DFT results

We ran HSE06 on the (10-11) surface of MgNi6Ge6 [P6/mmm] (11.4 Å film) and found that its work function is 3.92 eV.
When Co3Ni2AgAl15 [No. 8] is calculated with MACE-MPA-0 (machine-learned potential), the transverse speed of sound in a polycrystal is 2.987 km/s and the elastic Debye temperature is 408.8 K.
When the (10-10) surface of beta-Cr2N [P-31m] (8.2 Å film) is calculated with LDA (remark: doubtful: it includes the strain energy of another functional's geometry), the surface energy is 3.09 J/m2.
We ran DD-RSH-CAM on sulfur on the oxygen site (2-fold site) in H8CdCuO4Cl4 [No. 2] (substitution level 1/8) (remark: doubtful) and found that its calculated widest gap near the Fermi level is 6.067 eV.
We ran HSE06 on KTlCu2Cl4 (010) [No. 23] (t_film = 18.4 Å) and found that its electron affinity is 2.72 eV.
We ran HSE06 on Pb4O2SBr2 (010) [No. 12] (t_film = 8.1 Å) and found that its electron affinity is 2.69 eV.
When a neutral tellurium vacancy (site 2 of 3) in ordered PtS0.8Se0.6Te0.6 [No. 156] (45-atom simulation cell, with respect to the elemental phases) is calculated with SOGGA (remark: doubtful: it includes the strain energy of another functional's geometry), the defect formation energy is 1.88 eV.
When TaWN (100) [No. 129] (t_film = 7.7 Å) is calculated with HSE06 (remark: doubtful), the density of states within about 0.2 eV of the Fermi level is 0.454 states/eV per atom.
When neutral interstitial antimony in Ge2BiSb3Te8 [No. 8] (42-atom supercell) is calculated with r2SCAN+rVV10, the largest shift of a host atom is 0.532 Å.
We ran HSE06 on ordered In0.375Al0.625P0.125As0.875 [No. 6] and found that its calculated widest gap near the Fermi level is 1.884 eV and its calculated gap between filled and empty levels is 1.884 eV.
When Al substituting for In (12-fold site) in YAgIn5 [P4/mmm] (5% Al) is calculated with r2SCAN, the density of states within about 0.4 eV of the Fermi level is 0.387 states/eV per atom.
We ran HSE06 on double perovskite LiLa2RuO6 (remark: not the ground state) and found that its calculated widest gap near the Fermi level is 2.271 eV, its calculated gap between filled and empty levels is 2.271 eV and its largest spin moment on one atom is 1.833 μB. Measurements on it find an ordered moment of 2.2 μB (for Ru, give or take 0.2, by neutron diffraction).
When germanium on the boron site in LiSrBO3 [No. 14] (substitution level 1/4) is calculated with r2SCAN, the calculated widest gap near the Fermi level is 2.661 eV and the calculated gap between filled and empty levels is 1.314 eV. Measurements on LiSrBO3 (P21/c) find an optical gap of 5.81 eV (powder, Gd-doped phosphor study, sol-gel, diffuse reflectance).
We ran optB88-vdW on Si substituting for In (next to 1 As and 3 Sb) in In3Ga2AsSb4 [P1] (1 in 9) (remark: doubtful: it includes the strain energy of another functional's geometry) and found that its substitution energy is 0.96 eV.
We ran PBEsol on MnIr4 [No. 87] (remark: not the ground state; without LO-TO splitting) and found that its top optical phonon is 231 cm-1.
We ran HSE06 on YAl (110) [No. 221] (t_film = 12.6 Å) (remark: doubtful: it includes the strain energy of another functional's geometry) and found that its surface energy is 1.17 J/m2.
We ran PBEsol on neutral antisite iodine on the platinum sublattice in a sheet of AcPtI (24-atom supercell) (remark: doubtful: the moment doesn't fit the electron count, so bands are partly filled on this k-mesh) and found that its net spin moment of the cell is 0.526 μB and its largest spin moment on one atom is 0.021 μB.
We ran PBEsol on H substituting for O in cubic Sc2O3 [Ia-3] (1 in 24) and found that its calculated widest gap near the Fermi level is 3.706 eV and its calculated gap between filled and empty levels is 0.000 eV. Experimentally, undoped Sc2O3 (cubic, Ia-3) has a band gap of 6.0 eV.
When Pd3Au4 [No. 71] is calculated with HSE06, the density of states within about 0.2 eV of the Fermi level is 0.237 states/eV per atom.
We ran optB88-vdW on VRu2Ga (110) [No. 225] (t_film = 8.4 Å) and found that its work function is 4.90 eV.
We ran MACE-MPA-0 (machine-learned potential) on bromine on the sulfur site in Lu2FeS4 [No. 227] (substitution level 1/16) and found that its substitution energy is 0.21 eV.
When H substituting for O in Sr4Bi2O [P21/m] (1 in 4) is calculated with PBEsol, the net spin moment of the cell is 0.926 μB and the largest spin moment on one atom is 0.011 μB.
When neutral antisite zirconium on the indium sublattice in Zr8In2C3N3 [No. 164] (48-atom supercell) is calculated with MS-PBEl, the density of states within about 0.4 eV of the Fermi level is 0.344 states/eV per atom.
When mercury on the indium site (next to 6 Cu and 6 In) in CuIn [No. 12] (substitution level 1/15) is calculated with LDA, the density of states within about 0.4 eV of the Fermi level is 0.239 states/eV per atom.